First-principles data

## BaLaFeSbO6 in Cm
r2SCAN meta-GGA results
m_e*: 0.47 m_0

## TiPdSi2 in P4/mmm, -1% biaxial strain in the (001) plane
r2SCAN meta-GGA results
average volume per atom: 13.9 Å3/atom

## HfPdGa in P-62m, no. 189
r2SCAN meta-GGA results
stiffness matrix element C44: 91.67 GPa
VRH Poisson's ratio: 0.307
aggregate compressional wave velocity V_P: 4.667 km s⁻¹
polycrystalline transverse sound velocity: 2.462 km s⁻¹
Debye temperature from elastic wave velocities: 318.3 K

## Rh4NiAgZn6 in I4/mmm, no. 139
MACE-MPA-0 (machine-learned potential) results
stiffness matrix element C44: 80.06 GPa
VRH Poisson's ratio: 0.326
aggregate compressional wave velocity V_P: 4.740 km s⁻¹
polycrystalline transverse sound velocity: 2.408 km s⁻¹
Debye temperature from elastic wave velocities: 334.0 K

## MnIr2Al4 in R-3m, no. 166
r2SCAN meta-GGA results
remark: without LO-TO splitting
highest phonon wavenumber at q = 0 (without LO–TO splitting): 377 cm⁻¹

## Ba2FeO5 in I4mm, no. 107, spins up-up-down
SOGGA results
remark: doubtful: the average over energy may be far from the value at the Fermi level itself, and can even change the other way
density of electronic states g(E) within roughly 0.4 eV on either side of the Fermi level: 0.451 states/eV per atom

## MgCo2B2 in I4/mmm, no. 139
DFT-LDA results
enthalpy of formation: -0.40 eV/atom

## Li14MnCuO9 in P3, no. 143, +2% biaxial strain in the (0001) plane
SevenNet-0 (machine-learned potential) results
average volume per atom: 9.8 Å3/atom

## SrRhHgGa2 in P4/mmm, no. 123, on the lattice of SrCoHgGa2
DFT (PBEsol) results
density of electronic states g(E) within roughly 0.2 eV on either side of the Fermi level: 0.484 states/eV per atom

## MnPdPtO6 in P-31m, no. 162
r2SCAN+rVV10 results
remark: not the ground state
magnetic moment: 0.33 μ_B/atom

## HgPbTe2 in P6_3mc, no. 186
PBE0 results
computed E_gap: 1.51 eV

## Ta2Pt2S6TeSe in Cm, no. 8
HSE06 hybrid DFT results
average volume per atom: 21.8 Å3/atom

## Pb3S2Te in Immm
r2SCAN-L results
remark: doubtful
m_e*: 0.18 m_0

## MoPt3 in Pm-3m, no. 221, +1.5% biaxial strain in the (001) plane
HSE06 hybrid DFT results
computed E_gap: 0.00 eV

## NaZn4As3 in R-3m, no. 166
DFT (PBEsol) results
average volume per atom: 19.9 Å3/atom
lab value: volume = 20.61 Å³/atom (200 K, diffraction)

## MoRu8 in I4/mmm, no. 139
DFT (PBEsol) results
average volume per atom: 13.6 Å3/atom